Calculations on WAl₄ (I4/m, No. 87) (+2.4% biaxial strain in (100), no Poisson relaxation) with PBE yield a mean distance to the nearest neighbour of 2.702 Å, a shortest distance from Al to its first shell of neighbours of 2.664 Å and a longest distance from Al to its first shell of neighbours of 3.121 Å.
With PBE, we obtain for Na₂CdPb (F4̄3m, No. 216) an elastic constant C44 of 17.49 GPa, a Poisson's ratio (Hill average) of 0.318, a longitudinal speed of sound in a polycrystal of 2.520 km/s, a transverse speed of sound in a polycrystal of 1.301 km/s and an elastic Debye temperature of 145.6 K.
Calculations on In₃AlP₂As₂ (R3m, No. 160) with PET-OMAD-S (machine-learned potential) yield an energy of formation of -0.26 eV/atom.
Calculations on SbFeNi2O6 (R3) (+1% biaxial strain in the (0001) plane) with PBE (remark: doubtful) yield a net moment of 0.50 μB/atom.
Calculations on Mg₂Zn₂STe₃ (Pm, No. 6) (+1.6% isotropic strain within the (001) plane) with PBE+D3(BJ) yield a hole mass (harmonic mean over directions) of 0.292 m_e.
With PBEsol, we obtain for Ge₆Si₅C (P3m1, No. 156) (-2.4% isotropic strain within the (112̄0) plane) a computed band gap of 0.00 eV.
Experimentally, Ag (Fm-3m) has a C44 of 46.5 GPa (single crystal, 300 K), a Poisson's ratio of 0.367 (293 K, isotropic aggregate), a longitudinal speed of sound of 3.65 km/s (polycrystal, 295 K), a transverse speed of sound of 1.59 km/s (polycrystal, 293 K) and a Debye temperature of 220 K (approximate, rounded value). Calculations on Ag (Fm-3m) with PBE yield an elastic constant C44 of 41.56 GPa, a Poisson's ratio (Hill average) of 0.363, a longitudinal speed of sound in a polycrystal of 3.564 km/s, a transverse speed of sound in a polycrystal of 1.655 km/s and an elastic Debye temperature of 212.4 K.
With SevenNet-l3i5 (machine-learned potential), we obtain for Mn6RuPtC2 (P4/mmm) an energy of formation of -0.09 eV/atom.
With rev-vdW-DF2, we obtain for ReSSe (P6₃mc, No. 186) (under 1 GPa pressure) a density of states within about 0.2 eV of the Fermi level of 0.742 states/eV per atom.
With r2SCAN, we obtain for NbMo₅N₆ (C2/m, No. 12) ([001] axis strained uniaxially by -1.5%) a longest distance from Mo to its first shell of neighbours of 2.221 Å and a mean transverse strain of 0.358 %.
In the lab, NaMnAs (P4/nmm) shows an ordered moment of 4.01 μB (PbFCl type, for Mn, extrapolated to 0 K). Calculations on NaMnAs (P4/nmm, No. 129) with r2SCAN yield a largest spin moment on one atom of 3.923 μB.
Calculations on L12 TaRh₃ (Pm3̄m, No. 221) with PET-OMat-S (machine-learned potential) (remark: without LO-TO splitting) yield a top optical phonon of 219 cm-1.
With LDA, we obtain for AuCrC₂O₆ (R3̄, No. 148) a density of 6.013 g/cm³, a mean distance to the nearest neighbour of 1.467 Å, a lattice constant a of 4.691 Å, a lattice constant c of 16.04 Å and a mean distance from the Cr site to its 6 nearest neighbours of 1.949 Å.
With GFN1-xTB (tight binding), we obtain for GaB₄N₅ (R3m, No. 160) a volume of 7.0 Å³/atom.
With PBEsol, we obtain for BaSrZn2O2S2 (Amm2) (-2.25% biaxial strain in the (001) plane, other dimensions held) (remark: doubtful) an energy relative to the unstrained cell of 10.46 meV/atom.
Calculations on Ti₄CN₃ (Pm3̄m, No. 221) (under 7.5 GPa pressure) with GFN1-xTB (tight binding) yield a lowest optical phonon at the zone centre (negative if imaginary) of 217.6 cm⁻¹.
Calculations on zirconium diselenide (P2₁/c, No. 14) with PET-OMat-S (machine-learned potential) (remark: without LO-TO splitting) yield a top optical phonon of 236 cm-1.
Calculations on YAu₂Tl (Fm3̄m, No. 225) (under 1 GPa pressure) with PET-OMat-S (machine-learned potential) (remark: without LO-TO splitting) yield a top optical phonon of 99 cm-1.
Calculations on Hf3ZrN4 (Pm-3m) with r2SCAN yield an energy of formation of -1.98 eV/atom.
With rVV10, we obtain for BiSbAs₂O₈ (Pm, No. 6) (under uniaxial strain of +3% in the [001] direction, other dimensions fixed) an energy relative to the unstrained cell of 2.494 meV/atom and a uniaxial stress, positive in tension of 1.640 GPa.
With MACE-MPA-0 (machine-learned potential), we obtain for Co₃Cu₂ (P3̄m1, No. 164) a volume of 11.3 Å³/atom.
Experimentally, unstrained HgS (P3221) has a volume of 23.55 Å³/atom (diffraction). Calculations on cinnabar (mercuric sulfide) (P3₂21, No. 154) (-3% isotropic strain within the (0001) plane) with LDA yield a volume of 21.1 Å³/atom.
With MACE-MPA-0+D3(BJ) (machine-learned potential), we obtain for ScGaO₃ (Cm, No. 8) (fixed InGaO₃ cell) (remark: without LO-TO splitting) a top optical phonon of 675 cm-1.
Calculations on LiFeS2 (C2/m) with PBE yield a largest spin moment on one atom of 0.962 μB.